Computed values

Ca₆VSO₇ in F-43m was studied in DFT-PBEsol, where its net moment equals 0.1 μB per atom.
AgCuIn in P-6m2 was studied in DFT (LDA) (remark: doubtful: it includes the strain energy of another functional's geometry), where its energy of formation equals 0.1 eV per atom.
Cd6SnSiNF in F-43m (on the lattice of Ca6SnSiNF) was studied in DFT-PBEsol (remark: doubtful), where its density of states within about 0.2 eV of the Fermi level equals 0.384 states/eV per atom.
Within DFT-PBEsol, BeZn₃Cd₆S₂Te₈ in P1 is found to have a volume of 29 Å³ per atom.
InGa₄P₃Sb₂ in Imm2 was studied in MACE-MPA-0 (machine-learned potential), where its lowest optical phonon at the zone centre (negative if imaginary) equals 44.87 cm⁻¹.
Within MACE-MPA-0 (machine-learned potential), HfMo₆P₄ in P-6m2 (at 6 GPa) is found to have a volume of 14 Å³ per atom.
C₂F₆Br₅SeTa in Cmc2₁ was studied in MS1 (remark: doubtful: it includes the strain energy of another functional's geometry), where its energy of formation equals -1.1 eV per atom.
Within PET-MAD-S 1.6+D3(BJ) (machine-learned potential), CO2 in Pbcn (-2.25% biaxial strain in the (100) plane) is found to have a volume of 14 Å³ per atom. Experimentally, unstrained CO2 (Pa-3) has a volume of 14.82 Å³/atom (150 K, diffraction).
Within DFT-HSE06, La2FeGaC in P4/mmm (remark: doubtful) is found to have a volume of 22 Å³ per atom.
Within DFT-r2SCAN, Fe₄IrNiGe₂ in P-4m2 (remark: doubtful: it relaxed to a cell whose proportions differ from the given one's by over 8%) is found to have a volume of 12 Å³ per atom.
Within DFT-r2SCAN, Pd₃In₇ in Im-3m (+2.4% uniaxial strain along [001]) is found to have a volume of 22 Å³ per atom.
Pt (platinum) was studied in DFT (LDA), where its volume equals 15 Å³ per atom. Measurements on it find a volume of 15.08 Å³/atom (diffraction).
Within DFT (LDA), yavapaiite-type BaZrP₂O₈ is found to have a mean electron mass of 1.34 electron masses.
Er₃Co₂Zn in P4/mmm was studied in DFT-PBEsol, where its density equals 10.26 g/cm³, its mean distance to the nearest neighbour equals 2.853 Å, its lattice constant a equals 3.289 Å, its lattice constant c equals 10.25 Å and its mean distance from the Er site to its first shell of neighbours equals 3.041 Å.
Within PET-OMat-S (machine-learned potential), PdSn3 in Cmce (+1% biaxial strain in the (100) plane) is found to have an energy relative to the unstrained cell of 1.775 meV/atom and a mean in-plane stress, positive in tension of 1.142 GPa.
Within DFT-PBEsol, InGaNAs in Pmm2 is found to have an energy of formation of 0.0 eV per atom.